Calculated properties

SCAN run on MnGe (Pm-3m, cubic) finished: DOS within ~0.2 eV of E_F = 0.918 states/eV per atom, mean magnitude of the group velocity on the Fermi surface = 4.419 10⁵ m/s, spin polarization near E_F = -59.67 %, max. atomic spin moment m_s = 3.725 μ_B [lab value: MnGe (B20, P213): ordered moment = 1.81 μB (for Mn, neutron powder diffraction)]
LDA run on 1T-TiS2 (P-3m1) finished: DOS within ~0.2 eV of E_F = 0.234 states/eV per atom, mean magnitude of the group velocity on the Fermi surface = 3.764 10⁵ m/s, arithmetic mean of the Voigt and Reuss shear moduli = 43.40 GPa, Young's modulus (Voigt–Reuss–Hill average) = 104.1 GPa, second-order elastic constant C11 = 161.9 GPa, second-order elastic constant C12 = 33.68 GPa